| Crystal | Symmetry | System | Method | Calculated band gap [eV] | observed |
|---|---|---|---|---|---|
| Ba3PtO4 | I4/mmm | - | HISS | 3.51 | - |
| delafossite AgAlO$_2$ | R$\bar{3}$m | - | DD-RSH-CAM | 3.40 | band gap 3.2 eV (3-layer polytype, powder, diffuse reflectance) |
| monoclinic HfZrS$_3$Se | Pm | +2% uniaxial strain along [001] | WC | 0.73 | - |
| monoclinic K$_2$LaYO$_4$ | P2/m | - | CAM-B3LYP | 8.28 | - |
| tetragonal Pb$_3$Sn$_2$SeTe$_4$ | I4mm | +2.4% uniaxial strain along [100], other dimensions held | DFT-LDA | 0.00 | - |
| ZrTi2O6 | Cm | at 2.5 GPa | DD-RSH-CAM | 5.95 | - |
| Zr3RuZn2 | P4/mmm | - | HSEsol | 0.00 | - |
| monoclinic Ti$_3$Mo$_2$WB$_6$ | C2 | - | HISS | 0.00 | - |